Al2GeTe (space group I-42d) | PBEsol | V/N: 27 A^3/atom
Au2BiIn (space group P-6m2, no. 187) | r2SCAN | V/N: 24 A^3/atom
CNb2Ti (space group Pmn21, no. 31) | PET-MAD-S 1.6 (machine-learned potential) | V/N: 15 A^3/atom
BaH5RhSr (space group Imm2, no. 44) | r2SCAN | V/N: 15 A^3/atom
CaO8Sr2V2 (space group Cm, no. 8) | PBEsol | V/N: 13 A^3/atom
Mg2Pt3Si (space group R-3m, no. 166) | PBEsol | V/N: 16 A^3/atom
Cs2In2As2O (space group C2/m) | HSE06 | V/N: 30 A^3/atom
Hf5Ru6Sn (space group Immm, no. 71) | PBEsol | V/N: 16 A^3/atom
Ir3Ta (space group R-3m, no. 166) | PBEsol | V/N: 15 A^3/atom [observed: Ir3Ta (Pm-3m): volume = 14.70 Å³/atom (diffraction)]
AsSn2Te (space group R-3m, no. 166) | r2SCAN | V/N: 28 A^3/atom
Ag8Sn3 (space group C2/m, no. 12) | r2SCAN | V/N: 19 A^3/atom
Co2HfSc2Zr2 (space group P1, no. 1) | PBEsol | V/N: 19 A^3/atom